Within r2SCAN meta-GGA, HfMnGa in I4mm is found to have a mean atomic volume of 15.3 A^3/atom.
Ag6AsPS8 in Pm was studied in CHGNet 0.3.0 (machine-learned potential), where its mean atomic volume equals 23.0 A^3/atom.
Within r2SCAN+rVV10, BN (boron nitride) in #187 is found to have a mean atomic volume of 8.7 A^3/atom. In experiments on BN (F-43m), the volume is 5.91 Å³/atom (diffraction).
Within HSE06 hybrid DFT, PbSc2SnO6 in #146 is found to have a mean atomic volume of 13.0 A^3/atom.
HgZnTe2 in P-4m2 was studied in Stillinger-Weber (force field), where its mean atomic volume equals 30.9 A^3/atom.
Within HSE06 hybrid DFT, ordered In0.4Al0.6Sb in #160 is found to have a mean atomic volume of 31.5 A^3/atom.
Within DFT (PBEsol), Zr2Mo in #12 is found to have a mean atomic volume of 19.4 A^3/atom.
AgZnVS4 in #82 was studied in r2SCAN meta-GGA, where its mean atomic volume equals 22.8 A^3/atom.
Within r2SCAN meta-GGA, Ga5Al3P5As3 in #156 is found to have a mean atomic volume of 21.3 A^3/atom.
Hf2N2O in I4/mmm was studied in PET-OMAD-S (machine-learned potential), where its mean atomic volume equals 17.0 A^3/atom.
ScFeO3 in #38 was studied in SevenNet-0 (machine-learned potential) (remark: not the ground state), where its mean atomic volume equals 13.3 A^3/atom.
Within DFT (PBEsol), MgHg2BeTe4 in #115 is found to have a mean atomic volume of 30.7 A^3/atom.
Within Stillinger-Weber (force field), wurtzite mercury selenide is found to have a mean atomic volume of 28.2 A^3/atom. Experiment gives HgSe (F-43m) a volume of 28.07 Å³/atom (diffraction).
Within DFT-LDA, CsRbSn2Br6 in #155 is found to have a mean atomic volume of 35.3 A^3/atom.
Cd5ZnSe4Te2 in #156 was studied in r2SCAN meta-GGA, where its mean atomic volume equals 29.9 A^3/atom.
TiVSi in #129 (uniaxial strain ∥ [100]: -2%) was studied in MACE-MPA-0 (machine-learned potential), where its mean atomic volume equals 14.3 A^3/atom.
Within HISS+SOC, Pb2HgSSe2 in #156 is found to have a mean atomic volume of 34.1 A^3/atom.
ZnCuSn2P3Sb in #1 was studied in DFT (PBEsol), where its mean atomic volume equals 23.3 A^3/atom.
CaCdCu4 in #216 was studied in WC, where its mean atomic volume equals 15.2 A^3/atom.
Within AM05, Ta3W5 in #25 is found to have a mean atomic volume of 16.6 A^3/atom.
Within AM05, In2GeSTe2 in #156 is found to have a mean atomic volume of 25.9 A^3/atom.
Within r2SCAN meta-GGA, Mg2Zn5Se2Te5 in R3m is found to have a mean atomic volume of 28.1 A^3/atom.
Hf2MoPt in #225 was studied in MACE-MPA-0 (machine-learned potential), where its mean atomic volume equals 17.8 A^3/atom.
CsRbS in #131 was studied in PBEsol+D3, where its mean atomic volume equals 38.4 A^3/atom.